Calculated properties

LaCoAl6 [P4/mmm]; PBEsol (remark: without LO-TO splitting); highest zone-center phonon frequency: 424 cm⁻¹
calcium pyroantimonate [C2/m]; HSE06 (remark: without LO-TO splitting); highest zone-center phonon frequency: 864 cm⁻¹
Sc$_2$YAl$_2$N$_5$ [R3m], (0001) in-plane biaxial strain of +1.5%; PBEsol (remark: without LO-TO splitting); highest zone-center phonon frequency: 678 cm⁻¹
magnesium hexafluorostannate [P312]; PBEsol (remark: without LO-TO splitting); highest zone-center phonon frequency: 583 cm⁻¹
Sr$_2$SH$_2$ [I4/mmm]; PET-MAD-S 1.6+D3(BJ) (machine-learned potential) (remark: without LO-TO splitting); highest zone-center phonon frequency: 1025 cm⁻¹
Co2FeAl [Fm-3m], -3.6% uniaxial strain along [001], other dimensions held; SevenNet-l3i5 (machine-learned potential) (remark: without LO-TO splitting); highest zone-center phonon frequency: 301 cm⁻¹
VCr$_2$ [Fd-3m]; HSEsol (remark: without LO-TO splitting); highest zone-center phonon frequency: 489 cm⁻¹
dizirconium silicide [I4/mcm]; PBEsol (remark: without LO-TO splitting); highest zone-center phonon frequency: 341 cm⁻¹
Bi$_2$OS$_2$ [P4/nmm], (001) biaxial strain, ε$_∥$ = +3%, ε$_⊥$ = 0; rVV10 (remark: without LO-TO splitting); highest zone-center phonon frequency: 419 cm⁻¹
nickel tungsten oxide [P2/c], (001) in-plane biaxial strain of -1%; r²SCAN (remark: not the ground state; without LO-TO splitting); highest zone-center phonon frequency: 883 cm⁻¹ [experiment: unstrained NiWO4 (P2/c): highest zone-centre phonon 887 cm⁻¹ (powder, Raman scattering)]
W2AlC [P63/mmc], -2.25% biaxial strain in the (10-10) plane, other dimensions held; r²SCAN (remark: without LO-TO splitting); highest zone-center phonon frequency: 736 cm⁻¹
CaMoAsO$_6$ [P312]; PET-OMat-S (machine-learned potential) (remark: without LO-TO splitting); highest zone-center phonon frequency: 721 cm⁻¹
CuCd [Pnma], cell parameters taken from PdCd; SevenNet-0 (machine-learned potential) (remark: without LO-TO splitting); highest zone-center phonon frequency: 156 cm⁻¹
HgPb$_3$Se$_3$Te [R3m], at a pressure of 2 GPa; PBEsol (remark: without LO-TO splitting); highest zone-center phonon frequency: 149 cm⁻¹
B1 titanium(IV) carbide, +1% [111] uniaxial strain; MEAM (force field) (remark: without LO-TO splitting); highest zone-center phonon frequency: 698 cm⁻¹
CsKH$_2$Br$_4$ [I422]; PBEsol (remark: doubtful: two programs disagree under PBEsol; without LO-TO splitting); highest zone-center phonon frequency: 1002 cm⁻¹